Simulation summary

Ba2LiScO4 [P4/mmm]
functional: LDA
remark: doubtful: it includes the strain energy of another functional's geometry
formation energy: -3.2 eV per atom

Ge₆Si₅Sn [C2], +1% uniaxial deformation along [010]
functional: GGA-PBEsol
longest distance from Sn to its first shell of neighbours: 2.605 Å
mean transverse strain: -0.280 %

Mo₃N₄Ti [P-6m2], +2% biaxial strain parallel to (11-20)
functional: r²SCAN
lattice constant a: 2.883 Å
lattice constant c: 11.55 Å
density: 7.950 g/cm³
mean distance to the nearest neighbour: 2.153 Å
shortest distance from N to its first shell of neighbours: 2.129 Å
longest distance from N to its first shell of neighbours: 2.294 Å

Ge₄Pb₂SiSn [Amm2], +0.75% biaxial strain parallel to (010)
functional: LDA
remark: doubtful: the average over energy may be far from the value at the Fermi level itself, and can even change the other way
density of states within about 0.2 eV of the Fermi level: 0.065 states/eV per atom

CsMo₂O₈V [P-3m1], under 2 GPa
functional: PBE+U
volume: 18 Å³ per atom
measured: CsMo2O8V (P-3m1) at ambient pressure: volume 18.45 Å³/atom (diffraction)

As₂O₅ [Fdd2]
functional: GGA-PBEsol
lattice constant a: 8.616 Å
lattice constant b: 17.75 Å
lattice constant c: 5.667 Å
density: 3.524 g/cm³
mean distance to the nearest neighbour: 1.683 Å
shortest distance from As to its first shell of neighbours: 1.624 Å
measured: As2O5 (amorphous): density 4.32 g/cm³ (298 K)

LiNbO3-type MgO₃Si, +2.4% biaxial strain parallel to (0001)
functional: MACE-MPA-0 (machine-learned potential)
volume: 9 Å³ per atom
measured: unstrained MgO3Si (Pbca): volume 10.42 Å³/atom (diffraction)

Br₂Cl₄K₂Ti [Imm2]
functional: r²SCAN
calculated smallest direct gap: 1.799 eV

CHf [Fm-3m], at the lattice parameters of TaC
functional: GGA-PBE
density of states within about 0.2 eV of the Fermi level: 0.137 states/eV per atom

AlAsInP [Pmm2]
functional: PET-OMAD-S (machine-learned potential)
volume: 24 Å³ per atom

CsCl-type RuSi [Pm-3m]
functional: PET-OMAD-S (machine-learned potential)
volume: 12 Å³ per atom

GeHfO₄ [P312]
functional: r²SCAN
mean electron effective mass: 0.69 electron masses

YSc2Ga2N5 [Imm2], +1.6% uniaxial strain along [001]
functional: PBE0
calculated smallest direct gap: 2.767 eV

SrSi2 [P6/mmm]
functional: GGA-PBEsol
formation energy: -0.4 eV per atom
measured: SrSi2 (I41/amd): formation enthalpy -120.9 kJ/mol (298 K, Knudsen effusion mass spectrometry and weight loss)

ordered Sn₀.₂₅Si₀.₂₅Ge₀.₅ [P-4m2], +1.5% biaxial strain parallel to (100)
functional: GFN1-xTB (tight binding)
volume: 26 Å³ per atom

PtAgSn2 [P-3m1]
functional: optB86b-vdW
formation energy: -0.3 eV per atom

GdLaO₆V₂ [P4/mmm]
functional: HSEsol
remark: not the ground state
largest spin moment on one atom: 7.016 μB

BiCa₂Cl [P3m1], at the lattice parameters of Ca₂SbCl
functional: WC
calculated band gap: 0.9 eV

Co₆Si₆Zr [P6/mmm]
functional: r²SCAN
volume: 12 Å³ per atom

Cs₂I₆Sn double perovskite
functional: GGA-PBE
bulk modulus: 7 GPa

Y2Sc2InGa2N7 [Imm2]
functional: LAK
remark: doubtful: it includes the strain energy of another functional's geometry
formation energy: -1.1 eV per atom

MgO₆Sn₂Zn [R3]
functional: MACE-MPA-0 (machine-learned potential)
elastic constant C44: 43.06 GPa
Poisson's ratio (Hill average): 0.326
longitudinal speed of sound in a polycrystal: 6.131 km/s
transverse speed of sound in a polycrystal: 3.113 km/s
elastic Debye temperature: 456.3 K

Co₃PW₂ [P6₃/mmc]
functional: GGA-PBE
net magnetic moment: 0.0 μB per atom

Cu₆N₂PdRu [P4/mmm]
functional: SevenNet-l3i5 (machine-learned potential)
volume: 12 Å³ per atom